Simulation summary

Experiment gives CrRbS2O8 (P-3) a saturation moment per atom of 0.25 μB (powder, 1.8 K, magnetisation against field). vdW-DF2 gives CrRbS2O8 (space group P-3, trigonal) a net spin moment of 0.2 μ_B/atom.

mBJ predicts that BaAl2O4 (barium aluminum oxide) (space group P6322, hexagonal) ((0001) biaxial strain, ε = +2.4%) has an electron effective mass m* of 0.51 m_0.

HSE06+D3 predicts that InSb3S2Te4 (space group Pm, monoclinic) ((001) biaxial strain, ε = -1%) has a lattice parameter a of 7.126 Å, a lattice parameter b of 4.081 Å, a lattice constant c of 10.57 Å, a mass density of 5.831 g/cm3, a mean nearest-neighbour (NN) spacing of 2.731 Å and a minimum first-shell distance around In of 2.524 Å.

SevenNet-0 (machine-learned potential) predicts that CdMgO2 (space group I-42d) has a Hill shear modulus of 31.33 GPa, a polycrystalline Young's modulus (Hill) of 85.33 GPa, a second-order elastic constant C11 of 126.6 GPa, a second-order elastic constant C12 of 93.56 GPa, a second-order elastic constant C13 of 91.98 GPa and a second-order elastic constant C33 of 119.0 GPa.

PET-MAD-S 1.6+D3(BJ) (machine-learned potential) predicts that Sc2H2FBr3 (space group P3m1, trigonal) (+2.25% [11-20]/[0001] shear strain) has a strain energy of 0.221 meV/atom and a shearing stress (τ) of 0.205 GPa.

LDA (VWN) predicts that WTaN2 (space group P-6m2, hexagonal) ((0001) biaxial strain, ε = -1.2%) has a mean density of states in a window of roughly ±0.2 eV centred on E_F of 0.389 states/eV per atom and a ⟨v_F⟩ of 5.859 10⁵ m/s.

SevenNet-0 (machine-learned potential) predicts that Au2Ta (space group Cmmm, orthorhombic) has a mean atomic volume of 18 A^3/atom.

DFT-HSE06 predicts that Co2FePtNi4Pd4 (space group P1) has a mean atomic volume of 14 A^3/atom.

WC predicts that Ti2MnF9 (space group P-3m1) has a theoretical VBM–CBM gap of 0.0 eV.

DFT-PBEsol predicts that AlCoCu2O4 (space group P-3m1, trigonal) has a mean atomic volume of 10 A^3/atom.

MACE-MPA-0 (machine-learned potential) gives Cu7LaO12 (space group Im-3, cubic) a bulk modulus B of 167 GPa.

MACE-MPA-0 (machine-learned potential) gives AlSn2MgCa (space group I-4m2, tetragonal) a ΔH_f of -0.3 eV/atom.

DFT-r2SCAN predicts that PbTe2 (space group I4/mcm, tetragonal) has a bulk modulus B of 41 GPa.

In the lab, GeS (Pnma) shows a volume of 20.48 Å³/atom (diffraction). MACE-MPA-0 (machine-learned potential) predicts that rock-salt germanium(II) sulfide has a mean atomic volume of 20 A^3/atom.

HISS gives NbGa (space group Pnma) a bulk modulus B of 181 GPa.

DFT-r2SCAN predicts that VNbY2O8 (space group I-4m2, tetragonal) ((110) biaxial strain, ε = -0.5%) has a mean atomic volume of 14 A^3/atom.

As measured, HgS (F-43m) has an optical gap of 0.54 eV (film, absorption edge from transmission and reflection). HLE16 predicts that metacinnabar (mercury(II) sulfide) (+1.2% [110] uniaxial strain) has a theoretical min. direct gap of 0.632 eV.

Measurements on CuBiOTe (P4/nmm) find an optical gap of 0.4 eV (optical absorption). DFT-HSE06 predicts that CuBiOTe (space group P4/nmm) has a theoretical VBM–CBM gap of 0.5 eV.

r2SCANh predicts that C6H6Se6 (space group P21/c) has a theoretical min. direct gap of 2.835 eV.

DFT-HSE06 gives K2BaTa2O7 (space group I4/mmm) a ΔH_f of -2.8 eV/atom.

vdW-DF-cx predicts that Al2YLaO6 (space group Imm2, orthorhombic) (at a pressure of 9 GPa) has an electron effective mass m* of 0.74 m_0.

DFT-PBEsol predicts that Y2C3N6 (space group C2/m, monoclinic) (-1% [010] uniaxial strain) has a mean atomic volume of 12 A^3/atom.

GAM predicts that Ag4Sn (space group C2/m) (+2.4% biaxial strain in the (100) plane) has a mean atomic volume of 20 A^3/atom.

optB88-vdW gives PbGaCa (space group P63/mmc, hexagonal) (remark: doubtful: it includes the strain energy of another functional's geometry) a ΔH_f of -0.4 eV/atom.